## Fr2AsOF5 (I4mm), neutral F vacancy (site 1 of 2), 36-atom cell
HSE06 results
remark: doubtful
calculated widest gap near the Fermi level: 2.445 eV

## TaNa2RbSe4 (I-42m, No. 121), Br_Se, 1 in 16
HISS results
calculated widest gap near the Fermi level: 1.604 eV
calculated gap between filled and empty levels: 1.552 eV
largest spin moment on one atom: 0.582 μB

## Mn2Cl2BrI (Cm, No. 8), Va_I^0, 24-atom cell
DD-RSH-CAM results
remark: doubtful: the cell, or its vacuum, may be too small for this result
calculated widest gap near the Fermi level: 2.986 eV
calculated gap between filled and empty levels: 1.253 eV

## Be4NaAs3 (R-3m, No. 166)
HSE06 results
calculated widest gap near the Fermi level: 1.204 eV
calculated gap between filled and empty levels: 1.204 eV

## AgGaSTe (I212121)
r2SCAN+SOC results
calculated widest gap near the Fermi level: 0.991 eV
calculated gap between filled and empty levels: 0.991 eV

## cubic SrTiO3 (Pm-3m)
WC results
calculated widest gap near the Fermi level: 1.815 eV
calculated gap between filled and empty levels: 1.815 eV
measured: band gap 3.3 eV (perovskite)

## scandium oxide fluoride (Pnma, No. 62), P_O, 1 in 16
r2SCAN results
calculated widest gap near the Fermi level: 2.036 eV
calculated gap between filled and empty levels: 1.040 eV

## Sn2Ti2ZrS10 (P3m1, No. 156), O_i^0, 45-atom cell
HSEsol+SOC results
calculated widest gap near the Fermi level: 0.903 eV
calculated gap between filled and empty levels: 0.903 eV

## NaLa2TlTe4 (P2/m), neutral Cu interstitial, 32-atom cell
HSE06 results
calculated widest gap near the Fermi level: 1.274 eV
calculated gap between filled and empty levels: 0.000 eV

## yttrium selenide fluoride (Pnma, No. 62)
HSEsol results
calculated widest gap near the Fermi level: 3.302 eV
calculated gap between filled and empty levels: 3.302 eV

## Mo4SSe6Te (P3m1, No. 156)
sX-LDA results
calculated widest gap near the Fermi level: 0.492 eV
calculated gap between filled and empty levels: 0.492 eV

## Sn3Si13 (Cm, No. 8)
HSE06 results
calculated widest gap near the Fermi level: 0.461 eV
calculated gap between filled and empty levels: 0.461 eV

## LaFBrI (R3m, No. 160), Cl_I, 1 in 7
HSE06+D3(BJ) results
calculated widest gap near the Fermi level: 4.127 eV
calculated gap between filled and empty levels: 4.127 eV

## Ga8P3As3Sb2 (Amm2)
PBEsol results
calculated widest gap near the Fermi level: 0.244 eV
calculated gap between filled and empty levels: 0.244 eV

## Fe2Te3Se (Pm, No. 6), Va_Se^0, 24-atom cell
PBE0 results
calculated widest gap near the Fermi level: 1.751 eV
calculated gap between filled and empty levels: 1.751 eV

## molybdic anhydride-II, Sn_Mo, 1 in 8
HSE06 results
calculated widest gap near the Fermi level: 2.387 eV
calculated gap between filled and empty levels: 2.387 eV
net spin moment of the cell: 2 μB
largest spin moment on one atom: 0.862 μB
measured: undoped MoO3 (α): band gap 3.0 eV (approximate, reported values vary from 2.7 to 3.2 eV)

## CrAsSe (Pca21, No. 29)
MN12-SX results
calculated widest gap near the Fermi level: 1.527 eV
calculated gap between filled and empty levels: 1.527 eV
largest spin moment on one atom: 3.327 μB

## In3GaAl4N8 (P3m1), neutral N vacancy (site 4 of 8), 48-atom cell
PBEsol results
calculated widest gap near the Fermi level: 0.320 eV
calculated gap between filled and empty levels: 0.000 eV

## Sn5Cd4GeO16 (P-1, No. 2), Va_O^0 (site 2 of 8), 52-atom cell
r2SCAN results
remark: doubtful: the cell isn't fully relaxed
calculated widest gap near the Fermi level: 1.758 eV
calculated gap between filled and empty levels: 1.758 eV

## Al5GaIn2N8 (Cm, No. 8), Sc_In (site 1 of 2), 1 in 4
evGW0@PBEsol results
calculated widest gap near the Fermi level: 3.590 eV
calculated gap between filled and empty levels: 3.590 eV

## Ga4P2AsSb (P2221, No. 17), C_P (site 1 of 2), 1 in 8
HSE06 results
calculated widest gap near the Fermi level: 0.917 eV
calculated gap between filled and empty levels: 0.000 eV

## AuRbI4O12 (C2, No. 5), Sn_I (site 1 of 2), 1 in 8
LDA results
calculated widest gap near the Fermi level: 0.945 eV
calculated gap between filled and empty levels: 0.000 eV
measured: undoped AuRbI4O12 (C2): band gap 2.5 eV

## two-layer pseudowollastonite (monocalcium silicate)
MGGAC results
calculated widest gap near the Fermi level: 5.847 eV
calculated gap between filled and empty levels: 5.847 eV

## In7PAs4Sb2 (R3m, No. 160), Va_In^0 (site 7 of 7), 42-atom cell
HSE06 results
remark: doubtful: the moment doesn't fit the electron count, so bands are partly filled on this k-mesh
calculated widest gap near the Fermi level: 0.336 eV
calculated gap between filled and empty levels: 0.000 eV
net spin moment of the cell: 2 μB
largest spin moment on one atom: 0.548 μB

## K2AsHF6 (P1, No. 1), Va_F^0 (site 2 of 6), 30-atom cell
N12 results
remark: doubtful
calculated widest gap near the Fermi level: 2.517 eV

## NaSrCuF6 (P312)
HSE06 results
calculated widest gap near the Fermi level: 4.627 eV
calculated gap between filled and empty levels: 4.109 eV
largest spin moment on one atom: 1.229 μB

## MgRb2Cl2I2 (I4/mmm, No. 139), Se_I, 1 in 10
PBEsol results
calculated widest gap near the Fermi level: 3.014 eV
calculated gap between filled and empty levels: 0.000 eV

## AuSr8As5 (I-4, No. 82)
r2SCAN0 results
calculated widest gap near the Fermi level: 2.333 eV
calculated gap between filled and empty levels: 2.333 eV

## ThCs2BrI5 (I4mm, No. 107)
mTASK results
calculated widest gap near the Fermi level: 4.219 eV
calculated gap between filled and empty levels: 4.219 eV

## InGa5Al2N8 (C222), neutral Ga-on-Al antisite, 32-atom cell
HSE06 results
calculated widest gap near the Fermi level: 2.935 eV
calculated gap between filled and empty levels: 2.935 eV

## CoGeO3 (C2/c), Al substituting for Ge, 1 in 8
HSE06 results
calculated widest gap near the Fermi level: 0.795 eV
calculated gap between filled and empty levels: 0.768 eV
net spin moment of the cell: 25 μB
largest spin moment on one atom: 3.113 μB

## BiTaO4 (P-1), Lu substituting for Bi (site 2 of 2), 1 in 4
LDA results
calculated widest gap near the Fermi level: 2.977 eV
calculated gap between filled and empty levels: 2.977 eV
measured: undoped BiTaO4 (P-1): band gap 2.77 eV (powder, UV-visible diffuse reflectance)